Computed values

Within DD-RSH-CAM with spin-orbit coupling, VSb3O7 (P-1, triclinic) is found to have a calculated band gap of 4.48 eV.
Sr9Cu2Zn4O14 (C2/m, monoclinic) was studied in r2SCAN, where its electronic permittivity equals 3.92, its lowest optical vibration at Γ equals 67 cm⁻¹, its highest vibration at Γ, with the longitudinal shift equals 677 cm⁻¹, its lowest polar vibration equals 80 cm⁻¹ and its static birefringence equals 0.17.
ScCo3Ge2 (P63/mmc) (no spin) was studied in r2SCAN, where its formation energy equals -0.31 eV per atom.
K4ZnBi2 (C2221, orthorhombic) was studied in r2SCAN, where its volume equals 41.0 Å³ per atom. As measured, it has a volume of 40.82 Å³/atom (293 K, diffraction).